DFT results

compound; space group; system; measured; method; result
B1 barium sulfide; -; -; density 4.25 g/cm³ (cubic, 298 K), cohesive energy 218 kcal/mol; r²SCAN; "calculated density 4.24 g/cm3; signed distance to the hull of all other phases (positive above) -330 meV per atom; cohesive energy Ec 4.92 eV/atom"
Mn₂MoGe; Fm3̄m, no. 225; -; -; PBEsol; "shear modulus 106 GPa; elastic modulus 281 GPa"
Ca₂NI; R3̄m, no. 166; -; -; HSE06; theoretical energy gap 3.34 eV
MnPd₅As; P4/mmm, no. 123; -; -; r²SCAN; bulk modulus 160 GPa
Mn₂CoGa; P4₂/mnm, no. 136; -; -; r²SCAN; "shear modulus 73 GPa; elastic modulus 181 GPa"
C13Bi24; P-3; -; -; r2SCAN+rVV10; total magnetic moment per atom 0.00 Bohr magnetons per atom
ZnCO₃·5H₂O; P1̄, no. 2; -; -; r2SCAN+rVV10; V/N 7.5 Å^3/atom
CaSc₂Ni; Pmc2₁, no. 26; -; -; r²SCAN; V/N 25.0 Å^3/atom
sodium nickel phosphate; Fdd2, no. 43; -; -; r2SCAN+U; "maximum local magnetic moment 1.72 μ_B; saturation magnetization 0.00 T; energy by which FM order is favored over the best competing order -9 meV per magnetic atom"
Cu₂HgRuSe₄; P2/m, no. 10; -; -; r2SCAN+rVV10; total magnetic moment per atom 0.00 Bohr magnetons per atom
Ca3SeF4; R-3m; (0001) surface; -; r²SCAN; surface energy σ 0.54 J/m2
Li4Al3H3; R-3m; no spin; -; r2SCAN+rVV10; V/N 11.3 Å^3/atom
Sc₂V₃Sb₄; P1̄, no. 2; -; -; r2SCAN+rVV10; "maximum local magnetic moment 1.95 μ_B; saturation magnetization 0.00 T; absolute DOS spin polarization at EF 0.00 %"
Ir3Te; P4/nmm; -; -; r²SCAN; "shear modulus 46 GPa; elastic modulus 110 GPa"
SrNdCo₃; Cmc2₁, no. 36; -; -; r²SCAN; "calculated density 6.69 g/cm3; density of states at the Fermi energy 0.457 per eV per atom"
calcium fluoride; Pn3̄m, no. 224; -; CaF2 (Fm-3m): volume 13.59 Å³/atom (diffraction); r²SCAN; V/N 20.2 Å^3/atom
MoBe₂C₂; P6₃/mmc, no. 194; -; -; r2SCANh; V/N 8.0 Å^3/atom
Na₆Cd₂O₂(O₂)₃; P3m1, no. 156; -; -; r2SCAN+rVV10; total magnetic moment per atom 0.00 Bohr magnetons per atom
GeMoO₅; C2/c, no. 15; spin-paired calculation; -; r2SCAN+rVV10; V/N 13.3 Å^3/atom
ZrSnGe2; C2/m; -; -; r²SCAN; V/N 20.8 Å^3/atom
Fe₂MnSn; Cmcm, no. 63; -; -; r²SCAN; "calculated density 8.10 g/cm3; signed distance to the hull of all other phases (positive above) 68 meV per atom; cohesive energy Ec 3.91 eV/atom; density of states at the Fermi energy 0.77 per eV per atom"
thorium monocarbide; Cmcm, no. 63; -; -; r²SCAN; total magnetic moment per atom 0.00 Bohr magnetons per atom
Zr₅O₂N₄I₄; Pmm2, no. 25; -; -; r2SCAN+rVV10; V/N 21.4 Å^3/atom
GaReI₆; P1̄, no. 2; -; -; r2SCAN+rVV10; heat of formation -0.28 eV/atom
Pt2In3Al2; Immm; (121) surface; -; r²SCAN; surface energy σ 0.85 J/m2
FeSb₃O₆; Cc, no. 9; -; -; r2SCAN+U+rVV10; "maximum local magnetic moment 3.67 μ_B; saturation magnetization 0.00 T; energy by which FM order is favored over the best competing order -196 meV per magnetic atom"
Pb₂SbF (011̄2); R3̄m, no. 166; -; -; r2SCAN+rVV10; surface energy σ 0.39 J/m2
TiRu₃B₂; Pmmn, no. 59; -; -; r²SCAN; "calculated density 9.19 g/cm3; signed distance to the hull of all other phases (positive above) 72 meV per atom; cohesive energy Ec 6.48 eV/atom; density of states at the Fermi energy 0.53 per eV per atom"
T-lanthanum cuprate; I4/mmm, no. 139; -; -; r2SCAN+U; heat of formation -2.92 eV/atom
ZnTaN₂; P3m1, no. 156; -; -; r²SCAN; "calculated density 10.06 g/cm3; cohesive energy Ec 5.39 eV/atom; density of states at the Fermi energy 0.381 per eV per atom"
SnSbTe; P3̄m1, no. 164; -; -; r2SCAN+rVV10; "calculated density 6.66 g/cm3; signed distance to the hull of all other phases (positive above) 90 meV per atom; cohesive energy Ec 3.02 eV/atom; density of states at the Fermi energy 0.07 per eV per atom"
Cs₂NiFeO₄; P222₁, no. 17; -; -; r2SCAN+U; total magnetic moment per atom 0.00 Bohr magnetons per atom